DFT results

compound, space group, case, theory, remark, result, lab value
Hf3RuCd2, P4/mmm, -, r2SCAN-L, -, E_form -0.20 eV atom⁻¹, -
Sn2Si7C, "R3m, No. 160", -, r2SCAN+SOC, doubtful: it includes the strain energy of another functional's geometry, E_form 0.24 eV atom⁻¹, -
KScO2, "P4/nmm, No. 129", -, vdW-DF-cx, -, volume per atom 16.5 Å³/atom, -
TiPdAl, "P63/mmc, No. 194", -, vdW-DF3-opt1, -, E_form -0.69 eV atom⁻¹, -
CsRbIn2O4, "I-4, No. 82", -, r2SCAN+D4, -, m_h* (harmonic average over directions) 2.168 m₀; maximum phonon frequency at Γ (simulation cell) 677.3 cm^-1, -
PbZrO3, "P21/m, No. 11", under 8 GPa pressure, DFT (LDA), -, calculated minimum direct band gap 2.882 eV, -
CdHe2HfF6, "Fm-3m, No. 225", -, SevenNet-l3i5 (machine-learned potential), without LO-TO splitting, ω_max(Γ) 616 cm^-1, -
PtNiSi, P3m1, "+3.6% uniaxial strain along [1-100], other dimensions held", DFT-r2SCAN, -, "density of electronic states g(E) within roughly 0.2 eV on either side of the Fermi level 0.389 states/eV per atom; unscreened plasma energy averaged over polarisation directions 5.259 eV; mean ρ_0 × λ over crystal directions 11.74 10⁻¹⁶ Ω m²; E(ε) − E(0) 15.45 meV per atom; σ (uniaxial, tension positive) 9.803 GPa", -
Be2ZnCdSe4, "Pm, No. 6", -, DFT-r2SCAN, -, volume per atom 21.0 Å³/atom, -
Al4TiGeO10, "Amm2, No. 38", -, DFT-PBEsol, -, ε_s 12.9, -
F, "P63/m, No. 176", under 1 GPa pressure, HSE06+D3, -, minimum optical phonon frequency ω_min at the Γ point (imaginary modes negative) -45.24 cm^-1, -
Cs4Rb2PAs, "P-6m2, No. 187", -, DFT (LDA), doubtful: it includes the strain energy of another functional's geometry, E_form -0.31 eV atom⁻¹, -
CuAl2PSe2, I-4m2, -, PET-OMat-S (machine-learned potential), -, E_form -0.62 eV atom⁻¹, -
Mg2KGaS4, "I-42m, No. 121", -, DFT-HSE06, doubtful, m_h* (harmonic average over directions) 1.753 m₀, -
Sc3In2GaN6, "P3m1, No. 156", shear strain of +2.25% between the [1-100] and [0001] directions, DFT-r2SCAN, -, mean nearest-neighbour (NN) spacing 2.071 Å; minimum first-shell distance around In 2.136 Å; longest In bond length in the first coordination shell 2.189 Å, -
RbIO3, "Pmn21, No. 31", -, MACE-MPA-0 (machine-learned potential), -, volume per atom 20.0 Å³/atom, RbIO3 (Pm-3m): volume 18.47 Å³/atom (diffraction)